Computed values

crystal & space group & theory & remark & volume [Å3/atom] & experiment \\
\hline
TiPd2In & P6_3/mmc & PET-OMat-S (machine-learned potential) & - & 17.8 & - \\
Rb2RuCl4Br2 & I4/mmm & MACE-MPA-0 (machine-learned potential) & - & 31.3 & - \\
In4AlP3Sb2 & Imm2 & PBEsol & - & 27.7 & - \\
SnTi2Se6 & P-31m & r²SCAN+D3(BJ) & - & 23.4 & - \\
Na4MgSiGeSe6 & P1 & SevenNet-l3i5 (machine-learned potential) & - & 24.8 & - \\
uranium disilicide (USi2) & I4_1/amd & r2SCAN & - & 17.5 & volume = 18.14 Å³/atom (diffraction) \\
B2 nickel monoaluminide & - & PET-OMat-S (machine-learned potential) & - & 12.0 & volume = 11.96 Å³/atom (diffraction) \\
UIrSi3 & I4mm & LDA & - & 16.2 & - \\
W4S6TeSe & Pm & rev-vdW-DF2 & - & 19.2 & - \\
Sr3Ga4 & Immm & r²SCAN+D3(BJ)-ATM & - & 28.4 & - \\
HfPd4In3 & I4/mmm & PBEsol & - & 17.2 & - \\
Zn2CdIn3P3Se3 & Cm & HSE06 & - & 25.4 & - \\
Ti3NbCo4 & P4/mmm & PBEsol & - & 12.8 & - \\
Ti3Ni2AgAl15 & Cm & MACE-MPA-0 (machine-learned potential) & - & 15.7 & - \\
HfZrS2Se2 & C2/m & PET-OMAD-S+D3(BJ) (machine-learned potential) & - & 21.6 & - \\
Zr5Ni2Pt & P-4m2 & PBEsol & - & 17.7 & - \\
Cs2NiCl5 & I4mm & r2SCAN & - & 33.2 & - \\
MnFeSi & P-62m & PBEsol & - & 11.5 & - \\
VMn2Al5 & I4/mmm & PBEsol & - & 13.6 & - \\
dicalcium manganate (Ca2MnO4) & Pbam & r2SCAN & - & 11.7 & - \\
Sr5CaO6 & C2/m & r2SCAN & - & 16.7 & - \\
Cu3Si2 & R-3m & PBEsol & - & 12.2 & - \\
PuPd2Si2 & I4/mmm & PBEsol & not the ground state & 16.6 & - \\
BiSbSe3 & Pmn2_1 & LDA & - & 26.7 & - \\